DFT-LDA gives Zr2RuAl3 (R-3m) a DOS within ~0.2 eV of EF of 0.846 states/eV per atom.

DFT (PBEsol) gives Hg4Se3Te (Cm) (on the lattice of Cd4Se3Te) (remark: without LO-TO splitting) a maximum zone-center phonon frequency (no LO-TO splitting) of 175 cm^-1.

r2SCAN meta-GGA predicts that Ag2Sc2S3Se (C2) (+1% biaxial strain in the (001) plane) has a volume of 25 A^3/atom.

DFT (PBEsol) predicts that A15 trichromium silicide (-3.6% biaxial strain in the (001) plane) has a volume of 11 A^3/atom. In experiments on unstrained Cr3Si (Pm-3n), the volume is 11.81 Å³/atom (diffraction).

GFN1-xTB (tight binding) predicts that TiMoS3Se (P3m1) (remark: doubtful: it relaxed to a cell whose proportions differ from the given one's by over 8%) has a volume of 18 A^3/atom.

TM predicts that Cs2PtCl2Br2 (Pmm2) has a formation enthalpy of -1.4 eV per atom.

r2SCAN meta-GGA gives MgSn2 (P-62m) (on the lattice of MgIn2) (remark: doubtful) a DOS within ~0.2 eV of EF of 0.429 states/eV per atom.

AM05 gives Lu4Se5S (Pm) a me* of 0.64 m_e.

HSE03 predicts that BaLaZn2Ga2 (P-3m1) has a computed bandgap of 0.0 eV.

r2SCAN meta-GGA predicts that Ru2Rh4In5Ga (I4mm) (+3% uniaxial strain along [110], other dimensions held) has a mean nearest-neighbour distance of 2.743 angstrom, a shortest Ga nearest-neighbour distance of 2.670 angstrom and a d_max from Ga to its first coordination shell of 3.273 angstrom.

MVS gives RbKO (F-43m) (remark: doubtful) a reciprocal of the direction-averaged inverse hole effective mass of 3.888 m_e.

DFT (PBEsol) gives Cd2SiS4 (I-42m) (+2% uniaxial strain along [100]) a volume of 24 A^3/atom.